According to r²SCAN, MoSi2 (Fddd) has a volume of 13.3 Å³/atom. In the lab, MoSi2 (I4/mmm) shows a volume of 13.42 Å³/atom (diffraction).
At the r²SCAN+rVV10 level, GeTeSe (#14) shows a density of 5.10 g/cm³ and a cohesive energy of 3.26 eV/atom. As measured, GeTeSe (α) has a density of 5.6 g/cm³.
At the HSE level, Mg<sub>4</sub>TeSe<sub>3</sub> (#160) shows a theoretical least direct gap of 2.46 eV.
At the r²SCAN+U level, VAs<sub>2</sub>O<sub>5</sub> (#36) shows a largest atomic moment of 0.68 μB, a magnetisation of 0.00 T and a lead of parallel spins over the best other order of -16 meV per magnetic atom.
At the a test of r²SCAN+U's magnetic order (no splitting calculated) level, Cu<sub>2</sub>MoO<sub>5</sub> (#2) (remark: not an altermagnet) shows a mean altermagnetic splitting in HSE06 of 0.000 eV.
At the r²SCAN+rVV10 level, ZnNiSb2S5 (P21/c) shows a volume of 21.6 Å³/atom.
According to r²SCAN, LaV2Cu2 (Pmmm) has a net magnetic moment of 0.00 μB/atom.
At the r²SCAN+U level, CoSc2ZrO6 (R3) shows a volume of 11.7 Å³/atom.
According to r²SCAN, Mg<sub>2</sub>ZrO<sub>3</sub> (#148) has a volume of 10.9 Å³/atom.
At the r²SCAN+U level, Cu6B12O25 (P1) shows a volume of 8.8 Å³/atom.
At the r²SCAN+U level, CaAgVO<sub>4</sub> (#63) (NM calculation) shows a formation energy of -2.35 eV/atom.
According to PBEsol+DMFT at 600 K with a fixed double counting, paramagnetic, MgCo (#227) has a paramagnet's gap by DMFT of 0.0 eV, a mass enhancement by DMFT of 1.60, an electronic heat capacity coefficient γ by DMFT, per formula unit of 6.5 mJ/(mol K²), a largest instantaneous local moment along one axis by DMFT of 1.48 μB and a paramagnet's largest lasting local moment along one axis by DMFT of 0.50 μB.
According to r²SCAN, HgZnO<sub>2</sub> (#166) (remark: the crystal is unstable) has an energy to give off solid Zn of 3.04 eV per Zn atom.
According to r²SCAN, VRh<sub>2</sub>Ir (#123) has a density of 13.75 g/cm³, an energy above competing phases of 11 meV/atom, a cohesive energy of 6.13 eV/atom and a states at Fermi level of 0.47 per eV per atom.
According to r²SCAN, Ba<sub>6</sub>Hf<sub>3</sub>TaMoTcO<sub>18</sub> (#6) has a bulk modulus of 171 GPa.
At the r²SCAN level, Mn<sub>2</sub>AsTe (#187) (remark: the crystal is unstable) shows an energy given off on taking up F2 of 8.28 eV per molecule.
At the r²SCAN+U+rVV10 level, MoBr<sub>2</sub> (#14) shows a shear modulus of 9 GPa and a Young's modulus of 26 GPa.
According to HSE, NaLaTc<sub>2</sub>O<sub>6</sub> (#31) has a volume of 11.8 Å³/atom.
According to r²SCAN+rVV10, Au<sub>2</sub>RuSe<sub>3</sub> (#194) has a volume of 20.8 Å³/atom.
According to r²SCAN+rVV10, TiP<sub>2</sub> (#129) has a volume of 14.2 Å³/atom.
At the r²SCAN level, BeCN2 (Cc) shows a volume of 7.4 Å³/atom.
At the r²SCAN level, Ti2MoCr (Pmma) shows a density of 6.44 g/cm³, an energy above competing phases of 48 meV/atom, a cohesive energy of 4.64 eV/atom and a states at Fermi level of 0.89 per eV per atom.
According to HSE, clinopyroxene CaNiGe<sub>2</sub>O<sub>6</sub> has a theoretical band gap of 4.32 eV.
At the r²SCAN level, Cu<sub>2</sub>GeO<sub>5</sub> (#6) shows a volume of 10.7 Å³/atom.